* CdZn2Se3 [P3m1]: Stillinger-Weber (force field) V/N 24.3 A^3/atom
* fluorite-type Al2Cu [Fm-3m]: PBEsol V/N 15.7 A^3/atom [lab value: Al2Cu (I4/mcm): volume = 14.96 Å³/atom (diffraction)]
* TaNiSi [F-43m]: SevenNet-l3i5 (machine-learned potential) V/N 14.9 A^3/atom
* rhombohedral GaBSb2 [R3m]: PBEsol V/N 23.0 A^3/atom
* In3AlAs2PSb [Amm2]: PET-MAD-S 1.6 (machine-learned potential) V/N 27.9 A^3/atom
* rock-salt zinc sulfide: PBEsol V/N 15.8 A^3/atom [lab value: ZnS (4-layer polytype, P63mc): volume = 19.81 Å³/atom (diffraction)]
* tetragonal ThRh2Si2 [I4/mmm]: PET-MAD-S 1.6 (machine-learned potential) V/N 16.9 A^3/atom
* Pt3Ge [C2/m]: PBEsol V/N 15.0 A^3/atom
* trigonal Cd6MgHg5S6Te6 [P31m]: PET-OMat-S+D3(BJ) (machine-learned potential) V/N 29.8 A^3/atom
* beta-Ag2Te [P21/c]: r²SCAN V/N 23.0 A^3/atom [lab value: volume = 22.58 Å³/atom (295 K, diffraction)]
* orthorhombic SrEuSi3Ge [Imm2]: PBEsol V/N 21.5 A^3/atom
* Hf4TiSnS12 [P-1]: rev-vdW-DF2 V/N 21.7 A^3/atom